HSE06+D3(BJ) run on Ti3TeS5 (space group Cm, monoclinic) (remark: doubtful) finished: calculated band gap = 0.37 eV
HISS run on LiZn2InSe4 (space group I-42m) finished: calculated band gap = 2.91 eV
PBEsol+SOC run on NaAuSe (space group F-43m, cubic) (remark: doubtful: so small a gap may close between the k-points) finished: calculated band gap = 0.04 eV
DFT-LDA run on MoSSe (space group Cm, monoclinic) finished: calculated band gap = 0.80 eV; vs lab value: MoSSe (P3m1): optical gap 1.78 eV (film, 1 layer, 0 K, photoluminescence of the neutral exciton)
M05-2X run on LaAuSe2 (space group C2/m, monoclinic), -2% equibiaxial strain in (001) finished: calculated band gap = 4.18 eV
DD-RSH-CAM run on cubic strontium fluoride (space group Fm-3m, cubic) finished: calculated band gap = 12.91 eV
r²SCAN run on B5N3PAs (space group Imm2, orthorhombic) finished: calculated band gap = 0.71 eV
DFT-LDA run on RbGaH4 (space group F-43m, cubic), +0.5% equibiaxial strain in (111) finished: calculated band gap = 4.45 eV
HSE run on barium hexafluorotitanate (BaTiF6) (space group Cmme, orthorhombic) finished: calculated band gap = 6.18 eV
HSE run on BeZn2CdS4 (space group P-42m) finished: calculated band gap = 3.33 eV
HSE06+D3(BJ) run on HfZrTiS6 (space group Cm, monoclinic), under uniaxial strain of +1.2% in the [010] direction finished: calculated band gap = 1.32 eV
HSE run on BeCa2O3 (space group Imm2, orthorhombic) finished: calculated band gap = 4.13 eV
HSE run on Rh4CuAl5 (space group P4/mmm, tetragonal) finished: calculated band gap = 0.00 eV
DFT-LDA run on SrGeBr (space group R-3m) finished: calculated band gap = 0.00 eV
GW (G0W0@PBEsol) run on ZrRhSb (space group F-43m, cubic) finished: calculated band gap = 1.58 eV
vdW-DF2 run on KRbH2F4 (space group I422, tetragonal) finished: calculated band gap = 6.60 eV